SevenNet-0 (machine-learned potential) gives Al2Hf6C in Fm-3m a K_0 of 112 GPa.
r2SCANh gives Pb2HfCaO6 in P4mm a computed VBM–CBM gap of 2.2 eV.
DFT (PBEsol) gives AlGa2As2Sb in P3m1 a formation energy from the elements of -0.2 eV/atom.
HSE06+BSE gives C6H16B2Cl4N2 in P-1 an exciton binding energy (lowest direct state) of 1.684 eV, a lowest bright exciton energy of 6.228 eV and a refractive index at 589 nm including excitonic effects of 1.716.
PET-OMat-S (machine-learned potential) gives GaPdCa in P2_1/c (+1% biaxial strain parallel to (100)) a ΔE vs. the undeformed cell of 0.907 meV per atom and a mean in-plane stress σ_∥ (positive = tensile) of 0.646 GPa.
DFT (PBEsol) gives Cu5Zn2Ni in Pmmm an atomic volume of 12 Å³ per atom.
r2SCAN meta-GGA gives Hf2CSb in P63/mmc an atomic volume of 17 Å³ per atom.
HSEsol+SOC predicts that Ti3TaC3 in Cmcm (+0.8% biaxial strain in the (010) plane) has a computed VBM–CBM gap of 0.0 eV.
AM05 predicts that PtFe4 in I4/m (120-degree spiral spin configuration) has a highest spin magnetic moment among all atomic sites of 2.234 Bohr magnetons and a total energy with respect to the ferromagnetically initialised state of 269.4 meV per Fe atom.
PBE0 predicts that WNb2HfO10 in P4 (at 10 GPa) has a computed E_g (direct) of 4.080 eV and a median photon energy of the optical transitions of 9.591 eV.
DFT (PBEsol) gives TaNb5C3N3 in P3m1 a DOS within ~0.4 eV of E_F of 0.500 states/eV per atom.
r2SCAN meta-GGA gives SiGe5 in P2_1/m an atomic volume of 22 Å³ per atom.
DFT (PBEsol) gives AlCo3WTi2Ge2 in Pm a DOS within ~0.2 eV of E_F of 0.774 states/eV per atom, a spin polarization near the Fermi level of 0.37 % and a highest spin magnetic moment among all atomic sites of 0.266 Bohr magnetons.
PET-OMAD-S (machine-learned potential) predicts that ZnLiGe in P6_3/mmc has a K_0 of 58 GPa.
DFT-LDA predicts that Sc2BiSbSe6 in Cm has an average electron effective mass of 0.54 mₑ.
HSE06 hybrid DFT predicts that MoLaN3 in Ama2 has a computed E_g (direct) of 1.920 eV and a median photon energy of the optical transitions of 5.979 eV.
DFT (PBEsol) gives CdPbSSe in R-3m a direction-averaged hole mass m_h (harmonic mean) of 0.401 mₑ.
evGW0@r2SCAN gives SiSe2 in P2_1/c a computed VBM–CBM gap of 4.0 eV. Experiment gives SiSe2 (phase not stated) a band gap of 2.4 eV.
r2SCAN+rVV10 predicts that TiAlN2 in P3m1 has a DOS within ~0.4 eV of E_F of 0.433 states/eV per atom.
DFT (PBEsol) gives VNiO4 in Imma (-2.4% biaxial strain parallel to (001)) a magnetic moment per atom of 0.1 Bohr magnetons per atom.
DFT (PBEsol) gives Ga2TeSe2 in P1 an atomic volume of 27 Å³ per atom. In experiments on Ga2TeSe2 (I41md), the volume is 28.26 Å³/atom (diffraction).
r2SCAN+rVV10 gives Hf2SeS in P-3m1 (fixed Ti2SeS cell) a computed VBM–CBM gap of 0.0 eV.
HSE06+D3(BJ) gives CdI2-type ZrTe2 (uniaxial [1-100] strain of -0.8%) a computed VBM–CBM gap of 0.0 eV.
r2SCAN meta-GGA predicts that Sn3P4 in P-43m (on the lattice of Ge3P4) has a G_H of 43.42 GPa, an aggregate Young's modulus Y (VRH) of 112.3 GPa, a C11 of 126.7 GPa, a C12 of 72.69 GPa and a C44 of 59.67 GPa.